How well do first-principles methods describe CuCd(SeO3)2 (P21/c)?

Volume. Calculations give 16.15 Å³/atom with DFT-PBE, 13.95 Å³/atom with r²SCAN+D3, 14.95 Å³/atom with DFT-HSE06, 13.28 Å³/atom with DFT (LDA), 14.84 Å³/atom with PBE0, 14.15 Å³/atom with vdW-DF3-opt2, 14.4 Å³/atom with optB88-vdW, 13.84 Å³/atom with HSE06+D3, 13.87 Å³/atom with r²SCAN+rVV10, 14.3 Å³/atom with DFT-r2SCAN, 14.21 Å³/atom with r²SCANh, 13.93 Å³/atom with HSEsol, 14.15 Å³/atom with DFT-PBEsol and 16.29 Å³/atom with B3LYP. Measurements give 14.13 Å³/atom (293 K, diffraction).